crystal & space group & system & theory & remark & highest phonon wavenumber at q = 0 (without LO–TO splitting) [cm-1] & observed \\
\hline
NiNb$_2$O$_6$ (nickel(II) niobate) & No. 12 & - & PET-OMat-S (machine-learned potential) & without LO-TO splitting & 835 & NiNb2O6 (columbite, orthorhombic, Pbcn): highest zone-centre phonon = 882 cm⁻¹ (powder, 300 K, micro-Raman) \\
Hg3Zn2S4Te & R3m & on the lattice of Cd3Zn2S4Te & PBEsol & without LO-TO splitting & 330 & - \\
Ag$_2$Br$_6$Ru & No. 225 & fixed K$_2$RuBr$_6$ cell & SevenNet-l3i5 (machine-learned potential) & without LO-TO splitting & 227 & - \\
F$_6$NiZr & No. 225 & -0.75% biaxial strain parallel to (001) & PBEsol & without LO-TO splitting & 671 & - \\
HgNbRh$_2$ & No. 139 & -1% biaxial strain parallel to (001) & SevenNet-l3i5 (machine-learned potential) & without LO-TO splitting & 170 & - \\
Ag$_2$P$_2$Sr & No. 139 & - & LDA & without LO-TO splitting & 366 & - \\
STi$_3$ & No. 167 & - & HSE06 & without LO-TO splitting & 509 & - \\
AsMg$_2$P$_7$ & No. 1 & +1% biaxial strain parallel to (001) & PBEsol & without LO-TO splitting & 467 & - \\
NbSi$_2$Ti$_2$ & No. 127 & +3% uniaxial deformation along [110] & r²SCAN & without LO-TO splitting & 472 & - \\
HfSe$_2$Te$_2$Ti & No. 164 & +0.5% uniaxial deformation along [11$\bar{2}$0] & rVV10 & without LO-TO splitting & 251 & - \\
NbO$_6$ScSr$_2$ & No. 225 & fixed Ba$_2$ScNbO$_6$ cell & r²SCAN & without LO-TO splitting & 799 & - \\
Cu2CdGeSSe3 & Cm & at 4 GPa & r²SCAN & without LO-TO splitting & 368 & - \\